We ran GFN1-xTB (tight binding) on MoSSe (P6₃mc) (remark: doubtful: it relaxed to a cell whose proportions differ from the given one's by over 8%) and found that its V/N is 18.9 Å3/atom.
We ran r2SCAN+D3(BJ) on WMoSe2Te2 (P3m1) and found that its V/N is 22.9 Å3/atom.
As measured, unstrained PtSi (Pnma) has a volume of 14.79 Å³/atom (diffraction). We ran DFT (PBE) on MnP-type PtSi (-1% biaxial strain in the (001) plane) and found that its V/N is 15.2 Å3/atom.
When HgZn₂SeTe₂ (P3m1) (at 2 GPa) is calculated with revPBE, the V/N is 29.2 Å3/atom.
We ran DFT (PBE) on Ge₃Si₂C₇ (Cm) and found that its V/N is 11.1 Å3/atom.
We ran DFT (PBEsol) on Ba₂BiNbO₆ (Pmm2) and found that its V/N is 17.4 Å3/atom.
When Fe₃Co₂Mn (P3̄m1) is calculated with MACE-MPA-0 (machine-learned potential), the V/N is 11.5 Å3/atom.
When Ba2SrTi3O9 (Cmmm) (+0.8% uniaxial strain along [100]) is calculated with r2SCAN meta-GGA, the V/N is 12.6 Å3/atom.
When In₃ScAl₂N₆ (P31m) (-1.6% uniaxial strain along [11-20]) is calculated with DFT (PBE), the V/N is 13.8 Å3/atom.
We ran r2SCAN meta-GGA on SnPbSi₂Ge₄ (I4̄) (+1% biaxial strain in the (001) plane) and found that its V/N is 25.5 Å3/atom.
When YCr₆Ge₆ (P6/mmm) is calculated with PET-OMAD-S (machine-learned potential), the V/N is 13.9 Å3/atom.
In the lab, unstrained Fe2PO5 (I41/amd) shows a volume of 11.08 Å³/atom (293 K, diffraction). When β-Fe2PO5 (I41/amd) (-0.5% uniaxial strain along [110]) is calculated with DFT (PBEsol), the V/N is 11.1 Å3/atom.
We ran rev-vdW-DF2 on In₄C₂Sn (R3m) (+1.5% biaxial strain in the (0001) plane) and found that its V/N is 22.2 Å3/atom.
When Hf₅NbC₆ (C2/m) is calculated with PET-OMAD-S (machine-learned potential), the V/N is 12.0 Å3/atom.
When Co₂Ni₂As₃P (Pmm2) (at 10 GPa) is calculated with DFT (PBEsol), the V/N is 12.5 Å3/atom.
When RhFe (Pm-3m) is measured, the volume is 13.41 Å³/atom (diffraction). We ran DFT (PBEsol) on B2 RhFe and found that its V/N is 13.0 Å3/atom.
We ran PET-MAD-S 1.6 (machine-learned potential) on CuGa₂SnN₄ (P6̄m2) and found that its V/N is 12.0 Å3/atom.
We ran DFT (PBE) on MgAl₂ZrO₆ (R32) (at 1.5 GPa) and found that its V/N is 9.6 Å3/atom.
We ran DFT (PBE) on Ti₃V₃C₂N₄ (C2/m) and found that its V/N is 9.3 Å3/atom.
When unstrained YTaO4 (P2/c) is measured, the volume is 12.22 Å³/atom (diffraction). We ran MACE-MPA-0 (machine-learned potential) on M'-YTaO4 (P2/c) (-3% biaxial strain in the (100) plane) and found that its V/N is 12.2 Å3/atom.
When GdRu₃ (Pm3̄m) is calculated with PBEsol+U, the V/N is 16.1 Å3/atom.
When ordered Ge₁.₅Si₁.₅N₄ (Cc) (+2% biaxial strain in the (010) plane) is calculated with PET-OMAD-S+D3(BJ) (machine-learned potential), the V/N is 11.6 Å3/atom.
As measured, SbTaO4 (Pnna) has a volume of 13.37 Å³/atom (diffraction). We ran DFT (PBEsol) on SbTaO₄ (Cmmm) and found that its V/N is 13.4 Å3/atom.
When Ga₂GeSiO₇ (Cm) is calculated with r2SCAN meta-GGA, the V/N is 11.0 Å3/atom.
When TiW (Cmmm) (-0.8% biaxial strain in the (010) plane) is calculated with MACE-MPA-0 (machine-learned potential), the V/N is 15.9 Å3/atom.
Experiment gives SiC (24-layer polytype, R3m) at ambient pressure a volume of 10.37 Å³/atom (diffraction). When 4H-SiC (at 2.5 GPa) is calculated with DFT (PBEsol), the V/N is 10.2 Å3/atom.
Measurements on TiO2 (P42/mnm) find a volume of 10.41 Å³/atom (diffraction). We ran CHGNet 0.3.0+D3(BJ) (machine-learned potential) on TiO₂-II and found that its V/N is 10.3 Å3/atom.
We ran Stillinger-Weber (force field) on ordered CdS₀.₅Se₀.₅ (R3m) (R3m order with 25% unlike pairs) and found that its V/N is 26.2 Å3/atom.
We ran DFT (PBE) on Ge₃As₄ (P6₃/m) and found that its V/N is 27.8 Å3/atom.
We ran PET-OMAD-S (machine-learned potential) on BaSrZr₂S₆ (P6̄m2) (at 8 GPa) and found that its V/N is 20.9 Å3/atom.
We ran SevenNet-l3i5 (machine-learned potential) on Zr₂CN (P4/mmm) and found that its V/N is 12.8 Å3/atom.
We ran PET-OMat-S+D3(BJ) (machine-learned potential) on WMoSSe3 (P3m1) (+3% biaxial strain in the (0001) plane) and found that its V/N is 20.1 Å3/atom.